DFT results

As measured, CrB (Cmcm) has a volume of 8.50 Å³/atom (diffraction). DFT-PBEsol predicts that orthorhombic chromium monoboride has a volume of 8.1 Å³/atom.
DFT-PBEsol predicts that HfZrO4 in R-3m has a volume of 10.7 Å³/atom.
DFT-PBE predicts that Li4SiCS6 in C2 has a volume of 19.3 Å³/atom.
Experiment gives unstrained Na2MoO4 (Fd-3m) a volume of 13.50 Å³/atom (298 K, diffraction). LAK gives sodium molybdate (Na₂MoO₄) in Fd3̄m, No. 227 (-0.5% uniaxial strain parallel to [001]) a volume of 13.1 Å³/atom.